We ran DFT (PBE) on hexagonal AgIn (space group #187) (+0.75% uniaxial strain along [11-20]) and found that its lattice constant a is 3.246 Å, its lattice constant c is 4.679 Å, its density is 8.616 g/cm³, its mean distance to the nearest neighbour is 2.997 Å, its shortest distance from Ag to its first shell of neighbours is 2.997 Å and its longest distance from Ag to its first shell of neighbours is 3.272 Å.

When YbMg2Sb2 (space group P-3m1) is calculated with DFT (PBEsol), the lattice constant a is 4.626 Å, the lattice constant c is 7.403 Å, the density is 5.631 g/cm³, the mean distance to the nearest neighbour is 2.910 Å, the shortest distance from Mg to its first shell of neighbours is 2.837 Å and the longest distance from Mg to its first shell of neighbours is 2.918 Å. When it is measured, a = 4.65, c = 7.54 Å (X-ray diffraction).

We ran r2SCAN+D3(BJ) on rhombohedral BiSb₃Se₃Te₃ (space group #160) (-1.5% biaxial strain in the (001) plane) and found that its lattice constant a is 4.115 Å, its lattice constant c is 61.10 Å, its density is 6.638 g/cm³, its mean distance to the nearest neighbour is 2.944 Å, its shortest distance from Bi to its first shell of neighbours is 3.010 Å and its longest distance from Bi to its first shell of neighbours is 3.069 Å.

We ran DFT (PBE) on trigonal TiNbC (space group #156) (-1% biaxial strain in the (0001) plane) and found that its lattice constant a is 3.056 Å, its lattice constant c is 4.966 Å, its density is 6.317 g/cm³, its mean distance to the nearest neighbour is 2.143 Å, its shortest distance from C to its first shell of neighbours is 2.125 Å and its longest distance from C to its first shell of neighbours is 2.180 Å.

We ran DFT (PBE) on monoclinic Sn₃GeSi₂N₈ (space group #6) (+1.6% biaxial strain in the (010) plane) and found that its lattice constant a is 8.499 Å, its lattice constant b is 3.182 Å, its lattice constant c is 8.566 Å, its density is 4.918 g/cm³, its mean distance to the nearest neighbour is 1.858 Å and its shortest distance from Si to its first shell of neighbours is 1.742 Å.

When purple plague (AuAl₂) is calculated with r2SCAN meta-GGA, the lattice constant a is 6.005 Å, the density is 7.698 g/cm³ and the mean distance to the nearest neighbour is 2.600 Å. In the lab, AuAl2 (Fm-3m) shows a = 6 Å (face-centred cubic) and a density of 7.5 g/cm³ (C1).

When trigonal Ta₂Nb₅VN₈ (space group #156) is calculated with r2SCAN meta-GGA, the lattice constant a is 3.148 Å, the lattice constant c is 23.77 Å, the density is 8.051 g/cm³, the mean distance to the nearest neighbour is 1.955 Å, the shortest distance from V to its first shell of neighbours is 1.854 Å and the longest distance from V to its first shell of neighbours is 1.920 Å.

We ran DFT (PBEsol) on monoclinic CoNi₂Cu (space group #12) (+2% biaxial strain in the (001) plane) and found that its lattice constant a is 8.317 Å, its lattice constant b is 2.500 Å, its lattice constant c is 4.239 Å, its density is 9.214 g/cm³, its mean distance to the nearest neighbour is 2.449 Å and its shortest distance from Ni to its first shell of neighbours is 2.437 Å.

When rhombohedral Al₂PSb (space group #160) (-1.6% biaxial strain in the (11-20) plane) is calculated with DFT (PBEsol), the lattice constant a is 4.068 Å, the lattice constant c is 19.92 Å, the density is 3.559 g/cm³, the mean distance to the nearest neighbour is 2.426 Å, the shortest distance from Al to its first shell of neighbours is 2.350 Å and the longest distance from Al to its first shell of neighbours is 2.629 Å.

When tetragonal Mg₁₇Gd₂Tc₄ (space group #121) is calculated with PBE+U, the lattice constant a is 10.04 Å and the lattice constant c is 10.20 Å.

When MnS (space group P63/mmc) is calculated with DFT (PBE), the lattice constant a is 3.544 Å, the lattice constant c is 5.931 Å, the density is 4.478 g/cm³, the mean distance to the nearest neighbour is 2.527 Å, the shortest distance from S to its first shell of neighbours is 2.527 Å and the longest distance from S to its first shell of neighbours is 2.527 Å. Experiment gives MnS (Fm-3m) a density of 4 g/cm³.

When Ba4V6MoO16 (space group Fmm2) is calculated with PBE+U, the lattice constant a is 14.62 Å, the lattice constant b is 14.62 Å and the lattice constant c is 10.33 Å.